DFT results

compound; space group; case; theory; result; experiment
orthorhombic VTcI6; Pmn2_1, no. 31; -; r2SCAN+rVV10; volume 35 Å³ per atom; -
trigonal Re2OsC; P-3m1, no. 164; -; r2SCAN; "density 19.50 g/cm³; energy above competing phases 202 meV/atom; cohesive energy 7.59 eV/atom; states at Fermi level 0.49 per eV per atom"; -
rhombohedral Mo9H11; R-3m, no. 166; -; r2SCAN; bulk modulus 254 GPa; -
tetragonal Li2Ca5Ag; I4/mcm, no. 140; -; PBE; "density 2.06 g/cm³; energy above competing phases 45 meV/atom; cohesive energy 1.97 eV/atom; states at Fermi level 0.88 per eV per atom"; -
hexagonal TlSr2O3Cl; P-6m2, no. 187; pH: 7; a Pourbaix diagram (r2SCAN, with tabulated energies of ions and oxides); "driving force to decompose in water at pH 7 and 1.23 V 0.46 eV per atom; share of its atoms other than O and H that dissolve or leave as gas at pH 7 and 1.23 V 75 %"; -
tetragonal K2MgSiSe4; I-42m, no. 121; -; derived from G0W0 with the Bethe-Salpeter equation (from r2SCAN); calculated mismatch between the optical gap and 4.4 eV 0.31 eV; -
tetragonal YNi4Al8; I4/mmm, no. 139; -; PBE; volume 15 Å³ per atom; -
orthorhombic K2HfTe3; Cmc2_1, no. 36; -; PBE; "density 4.30 g/cm³; cohesive energy 3.54 eV/atom"; -
LiFeSi2O6 pyroxene; C2/c, no. 15; -; HSE06; volume 11 Å³ per atom; volume = 10.40 Å³/atom (diffraction)
Sc2ZrAs2Se2; C2/m; -; r2SCAN+rVV10; energy of formation -1.5 eV per atom; -
tetragonal KMgAlH6; I4/mmm, no. 139; -; r2SCAN; energy of formation -0.2 eV per atom; -
tetragonal NbI2; I4/mmm, no. 139; -; r2SCAN+rVV10; "largest atomic moment 0.81 μB; magnetisation 0.09 T; size of the spin polarisation at Fermi level 100 %; lead of parallel spins over the best other order 0.0 meV per magnetic atom"; -